Simulation summary

When CeGa$_3$Pt in I-4m2, tetragonal is calculated with DFT-PBEsol, the largest atomic spin magnetic moment is 0.434 μ_B.
We ran GW (G0W0 from PBE) on tetragonal O$_3$PbTi and found that its theoretical smallest direct gap is 4.372 eV.
When ordered Zr$_{0.5}$Ti$_{0.5}$Se$_2$ in P2/m, monoclinic is calculated with r²SCAN+D3(BJ), the lattice constant a is 6.083 Å, the lattice parameter b is 3.670 Å, the cell parameter along the c axis is 6.361 Å, the mass per unit volume is 5.320 g/cm^3, the avg. NN distance r$_{NN}$ is 2.590 Å and the angle β between the conventional lattice vectors a and c is 90.05 degrees.
When Ni$_2$P$_2$S$_3$Se$_3$ in R3, rhombohedral is calculated with optB88-vdW, the theoretical smallest direct gap is 0.516 eV.
We ran PET-MAD-S 1.6 (machine-learned potential) on NiSi$_4$Ti$_3$ in Pmc2$_1$, orthorhombic (ε$_{biax}$ = +1% in the (001) plane) and found that its strain energy per atom is 1.928 meV/atom and its mean in-plane stress σ$_∥$ (positive = tensile) is 2.062 GPa.
When PdSn4 (Ccce) is measured, the volume is 23.55 Å³/atom (diffraction). We ran DFT-PBE on PdSn$_4$ in Ccce, orthorhombic and found that its V/N is 26 Å³/atom.
When NbVO5 in Cm (+1.6% biaxial strain in the (001) plane) is calculated with HSEsol, the theoretical smallest direct gap is 3.210 eV.
We ran MACE-MPA-0+D3(BJ) (machine-learned potential) on AlGaNP in P3m1, trigonal and found that its bulk modulus B$_0$ is 93 GPa.
When Re in P6$_3$/mmc, hexagonal (uniaxial [0001] strain of +3%) is calculated with DFT-PBE, the electronic DOS in a window of about ±0.2 eV centered on the Fermi energy is 0.708 states/eV per atom, the mean Fermi speed is 5.629 10⁵ m/s, the strain energy per atom is 22.26 meV/atom and the σ$_{uniaxial}$ (tensile > 0) is 15.85 GPa.
When Ag$_{10}$LaNa in P6/mmm, hexagonal is calculated with optB88-vdW, the electronic DOS in a window of about ±0.4 eV centered on the Fermi energy is 0.400 states/eV per atom.
When Al5BN6 in P3m1 (at 7.5 GPa) is calculated with PBE0@PBE, the theoretical smallest direct gap is 6.570 eV.
When Sn2CGe in R3m (+2% uniaxial strain along [1-100]) is calculated with optB88-vdW, the electronic DOS in a window of about ±0.2 eV centered on the Fermi energy is 0.185 states/eV per atom and the mean Fermi speed is 4.316 10⁵ m/s.
We ran optB88-vdW on Lu2Pb2O7 in C2/m (remark: doubtful) and found that its hole effective mass (harmonic mean over directions) is 3.490 mₑ.
We ran CHGNet 0.3.0 (machine-learned potential) on Co$_2$KO$_3$Rb in R-3m, rhombohedral (remark: not the ground state) and found that its V/N is 26 Å³/atom.
We ran rev-vdW-DF2 on AuAlS2 in P4/mmm and found that its V/N is 17 Å³/atom.
In the lab, GaInO3 (β-Ga2O3 type, C2/m) shows a band gap of 3.3 eV (approximate). We ran GW (G0W0 from PBE) on GaInO$_3$ in R3c, rhombohedral and found that its theoretical band gap E$_g$ is 3.1 eV.
When Co3PdSb8 in R-3 is calculated with DFT-PBE, the formation enthalpy is -0.1 eV/atom.
We ran SevenNet-0 (machine-learned potential) on ilmenite-type GeMgO$_3$ and found that its arithmetic mean of the Voigt and Reuss shear moduli is 83.78 GPa, its polycrystalline Young's modulus (Hill) is 215.7 GPa, its elastic stiffness c11 is 325.0 GPa, its elastic stiffness c12 is 135.5 GPa, its elastic stiffness c13 is 85.67 GPa and its elastic stiffness c33 is 271.8 GPa.
Measurements on NiSi (Pnma) find a volume of 12.15 Å³/atom (diffraction). When B20 NiSi is calculated with PET-OMAD-S (machine-learned potential), the V/N is 11 Å³/atom.
When an ultrathin sheet of GaSe is calculated with DFT (LDA), the theoretical band gap E$_g$ is 2.2 eV.
When Al$_4$CdO$_8$Zn in Cm, monoclinic (strained +3.38% in shear between [010] and [100]) is calculated with HSE06@PBE, the theoretical band gap E$_g$ is 3.7 eV.
When cubic antiperovskite BiCa$_3$N is calculated with SevenNet-l3i5 (machine-learned potential), the arithmetic mean of the Voigt and Reuss shear moduli is 35.72 GPa, the polycrystalline Young's modulus (Hill) is 87.77 GPa, the elastic stiffness c11 is 101.2 GPa, the elastic stiffness c12 is 30.29 GPa and the elastic stiffness c44 is 35.90 GPa.
We ran revTPSS on O$_5$TaV in Pm, monoclinic and found that its theoretical smallest direct gap is 1.369 eV.
We ran DFT-PBEsol on HfZr in P-6m2 (+1% biaxial strain in the (0001) plane) (remark: without LO-TO splitting) and found that its ω$_{max}$(Γ) is 135 1/cm.
We ran DFT-PBE on Nb$_2$O$_8$TaTi in Pm, monoclinic (ε$_{biax}$ = +1.2% in the (010) plane) and found that its lattice constant a is 4.920 Å, its lattice parameter b is 2.946 Å, its cell parameter along the c axis is 9.862 Å, its mass per unit volume is 6.305 g/cm^3, its avg. NN distance r$_{NN}$ is 1.991 Å and its min. O–1NN distance is 1.931 Å.
When Cd2SeTe in C222 (C222 order) is calculated with PET-OMAD-S (machine-learned potential), the V/N is 31 Å³/atom.
When CsI$_6$RbTe in F-43m, cubic (uniaxial [001] strain of +1.5%) is calculated with DFT-PBEsol, the V/N is 43 Å³/atom.
We ran SevenNet-l3i5 (machine-learned potential) on Sr2HfTiO6 in Pmm2 (+2.4% shear strain between [001] and [010]) and found that its strain energy per atom is 1.716 meV/atom and its shearing stress is 1.717 GPa.
We ran SevenNet-0 (machine-learned potential) on C$_2$Pb$_5$Si in P3m1, trigonal (ε$_{biax}$ = +1.5% in the (0001) plane) and found that its strain energy per atom is 2.759 meV/atom and its mean in-plane stress σ$_∥$ (positive = tensile) is 1.160 GPa.
When ThAu2Al2 in P4/nmm (-1.5% biaxial strain in the (110) plane) is calculated with DFT (r2SCAN), the V/N is 20 Å³/atom.
When Al2NP in P3m1 (+2.4% biaxial strain in the (10-10) plane, other dimensions held) is calculated with DFT-PBEsol, the theoretical band gap E$_g$ is 0.0 eV.
We ran DFT-PBE on Cd$_3$Hg$_2$Te$_7$Zn$_2$ in R3m, rhombohedral (ε$_{biax}$ = +2.25% in the (0001) plane) and found that its V/N is 35 Å³/atom.